Simulation summary

1. Mn2SeSO8 in Amm2: CHGNet 0.3.0 (machine-learned potential) mean atomic volume 13.3 Å3/atom
2. C15 NbCr2, +2% (111) biaxial strain: PET-OMat-S (machine-learned potential) mean atomic volume 14.2 Å3/atom; vs expt.: unstrained NbCr2 (Fd-3m): volume = 14.13 Å³/atom (diffraction)
3. monoclinic scandium indium nitride (Sc4InN5) in C2/m, No. 12, -1.6% axial strain in the [001] direction: DFT (PBEsol) mean atomic volume 11.4 Å3/atom
4. rhombohedral titanium niobium nitride (TiNb5N6) in R32, No. 155: DFT (PBEsol) mean atomic volume 10.2 Å3/atom
5. rock-salt ZrN in Fm-3m: TPSS mean atomic volume 12.1 Å3/atom; vs expt.: volume = 11.99 Å³/atom (diffraction)
6. cubic lithium copper arsenide (Li2CuAs) in Fm-3m, No. 225: SevenNet-0 (machine-learned potential) mean atomic volume 13.8 Å3/atom
7. rhombohedral ZnGeN2 in R3m, No. 160, -1.6% (0001) biaxial strain: DFT (PBE) mean atomic volume 11.8 Å3/atom; vs expt.: unstrained ZnGeN2 (Pna21): volume = 11.40 Å³/atom (diffraction)
8. rhombohedral CdIn4As4Se in R3m, No. 160: MACE-MPA-0 (machine-learned potential) mean atomic volume 29.9 Å3/atom
9. HfWTaC3 in P3m1: PET-OMAD-S (machine-learned potential) mean atomic volume 11.1 Å3/atom
10. In3Ga2AlP6 in P3m1, -2.4% biaxial strain in the (0001) plane: GFN1-xTB (tight binding) mean atomic volume 23.2 Å3/atom
11. orthorhombic Al4As3Sb in Pmm2, No. 25, -1.6% (100) biaxial strain: PET-MAD-S 1.6 (machine-learned potential) mean atomic volume 23.9 Å3/atom
12. wurtzite AlSb in P63mc, No. 186: DFT (PBE) mean atomic volume 30.1 Å3/atom; vs expt.: AlSb (F-43m): volume = 28.86 Å³/atom (diffraction)
13. Ge2HfN4 in Pm: DFT (PBEsol) mean atomic volume 13.6 Å3/atom
14. rhombohedral lead bismuth tin oxide (PbBi2SnO6) in R3, No. 146: DFT (PBE) mean atomic volume 16.8 Å3/atom
15. hexagonal lanthanum chromium germanide (LaCrGe3) in P63/mmc, No. 194, -1.5% (10-10) biaxial strain: PET-OMat-S (machine-learned potential) mean atomic volume 18.9 Å3/atom; vs expt.: unstrained LaCrGe3 (P63/mmc): volume = 19.20 Å³/atom (295 K, diffraction)
16. β-CrPO4, +3% (001) biaxial strain: MACE-MPA-0 (machine-learned potential) (remark: not the ground state) mean atomic volume 11.2 Å3/atom; vs expt.: unstrained CrPO4 (Imma): volume = 11.74 Å³/atom (diffraction)